DFT results

r2SCAN meta-GGA gives NaMgBO₃ (C2/c) a magnetic moment of 0.0 Bohr magnetons per atom.

r2SCAN+rVV10 predicts that the (001) face of Sc₂TiN₃ (I4/mmm) has a surface energy of 1.5 J/m².

r2SCAN+rVV10 predicts that Ga₂AlN₃ (Cmc2₁) has a magnetic moment of 0.0 Bohr magnetons per atom.

G0W0 from r2SCAN gives Y₃Si₆N₁₁ (P4bm) (start: r²SCAN) a minimum direct G0W0 band gap (r2SCAN starting point) of 4.86 eV and an energy of the minimum direct gap above Eg in r²SCAN-based G₀W₀ of 0.05 eV.

HSE06 hybrid DFT predicts that BaSiN2 (Cmce) has a calculated bandgap energy of 4.2 eV. Experimentally, BaSiN2 (Cmce) has an optical gap of 4.1 eV (roughly, at an unstated temperature).

HSE06 hybrid DFT gives SrNb₂O₄ (Pbcm) a calculated bandgap energy of 1.9 eV.

r2SCAN+rVV10 gives ZrSI (Pmmn) a theoretical density of 4.99 g/cm^3, an energy relative to the most stable decomposition products of 1 meV per atom, an atomisation energy per atom of 5.05 eV/atom and a DOS at EF of 0.35 per eV per atom.

HSE06 hybrid DFT predicts that BiSc(BO3)2 (R-3) has a calculated bandgap energy of 5.2 eV.

r2SCAN meta-GGA predicts that Ta₂RhAl₃ (P6₃/mmc) has a volume per atom of 15 Å³ per atom.

HSE06 hybrid DFT predicts that Sb₂TeSe₂ (R3̄m) has a calculated smallest direct gap of 0.76 eV.

r2SCAN meta-GGA predicts that V₂FeB₂ (P4/mbm) has a bulk modulus B0 of 262 GPa.

r2SCAN meta-GGA gives the (021) face of MgV₄₇N₂₄ (Cm) a surface energy of 2.8 J/m².

r2SCAN meta-GGA gives Bi₅TiNbWO₁₅ (Cc) a ΔEf of -2.1 eV/atom.

DFT (PBEsol) predicts that the (01-15) surface of Nb6Cr7 (R-3m) (no spin) has a work function of 4.2 eV.

r2SCAN meta-GGA gives tetragonal Mn₂B a theoretical density of 7.30 g/cm^3, an atomisation energy per atom of 4.49 eV/atom and a DOS at EF of 0.303 per eV per atom. Measurements on Mn2B (I4/mcm) find a density of 7.2 g/cm³ (CuAl2 type, directly measured, not X-ray, direct density measurement).

r2SCAN+rVV10 gives LiSn₄Te₅ (C2/m) a magnetic moment of 0.0 Bohr magnetons per atom.

r2SCAN meta-GGA predicts that Sc4NiGe8 (Pmm2) has a rigidity modulus of 57 GPa and an elastic modulus of 142 GPa.

HSE06 hybrid DFT gives MgMnB2O5 (P-1) a volume per atom of 10 Å³ per atom.

r2SCAN meta-GGA gives the (10-11) surface of Ba2Mg2Al15 (R-3m) a work function of 3.4 eV.

r2SCAN+rVV10 predicts that LaGa₂ (P6/mmm) has a theoretical density of 6.52 g/cm^3, an energy relative to the most stable decomposition products of -71 meV per atom, an atomisation energy per atom of 4.26 eV/atom and a DOS at EF of 0.45 per eV per atom.

r2SCAN meta-GGA gives AgTi8O12(SO4)7 (P1) a rigidity modulus of 35 GPa and an elastic modulus of 87 GPa.

r2SCAN meta-GGA gives orthorhombic MgSiO₃ perovskite a hole polaron level above the VBM of 2.32 eV, a hole self-trapping energy of 0.83 eV and an O-site self-trapped hole (STH) level above the valence band edge of 2.32 eV.

r2SCAN meta-GGA gives the (101) face of Nb₆Si₅ (Ibam) a work function of 4.1 eV.

r2SCAN meta-GGA gives AgMgGaTe₃ (Cm) a theoretical density of 5.08 g/cm^3, an energy relative to the most stable decomposition products of 29 meV per atom and an atomisation energy per atom of 2.92 eV/atom.